rutile zinc fluoride; r2SCAN+rVV10; isotropic shear modulus 33.0 GPa; isotropic Young's modulus 90.6 GPa; isotropic Poisson's ratio 0.374; elastic constant C11 129 GPa; elastic constant C12 114 GPa; elastic constant C13 101 GPa [experiment: shear modulus 39.37 GPa (rutile, 296 K, Hill average from single-crystal elastic constants, ultrasonic pulse), Poisson's ratio 0.334 (rutile, 296 K, Hill average from single-crystal elastic constants, ultrasonic pulse), C11 125.5 GPa, C12 91.8 GPa, C13 83 GPa]
BiVO2(SeO3)2 in P21/c; revTPSS; formation energy -1.31 eV/atom